Simulation summary

Crystal  Space group  System  experimental value  Functional  Remark  Result
Ti2N2ClBr  R3m, no. 160  two-dimensional crystal, number of layers: 1  -  PBE+D3(BJ)  -  average nearest-neighbor distance ⟨d_NN⟩ 2.229 Å; thickness d from the bottommost to the topmost atom 6.080 Å; lattice parameter a 3.397 Å
NiBi2(001) surface  C2/m, no. 12  d_slab = 16.4 Å  -  DFT (PBEsol)  doubtful: it includes the strain energy of another functional's geometry  surface energy 0.4 J/m^2
In4GaP5  R3m, no. 160  -  Ga0.2In0.8P (alloy, F-43m): band gap = 1.54 eV (single crystal, 300 K, direct, absorption)  r2SCAN meta-GGA  -  calculated lowest direct band-gap energy E_dir 0.744 eV
WMoO6  P4mm, no. 99  vanadium replacing W, 1 in every 4 substituted  -  PBE+U  doubtful  net μ_spin per cell 0.108 Bohr magnetons; largest local spin magnetic moment μ_spin 0.010 Bohr magnetons
GeSi3C3Sn  P3m1  neutral Si vacancy (next to 4 C), 32-atom cell  -  GFN1-xTB (tight binding)  -  average DOS within approximately ±0.4 eV of the Fermi level 0.190 states/eV per atom
AlB2-type MgB2  P6/mmm, no. 191  -  formation enthalpy = -55.66 kJ/mol, or -0.1923 eV/atom (calorimetry)  DFT (PBE)  -  ΔH_f -0.1 eV per atom
HfZrS4  C2/m, no. 12  two-dimensional crystal, 2 monolayers  -  HSE06@PBE  -  calculated lowest direct band-gap energy E_dir 2.003 eV
W(111) surface  Pm-3n, no. 223  d_slab = 6.9 Å  W (Im-3m): mean surface energy = 2.9 J/m² (crystal-vapour)  spline MEAM (force field)  -  surface energy 3.2 J/m^2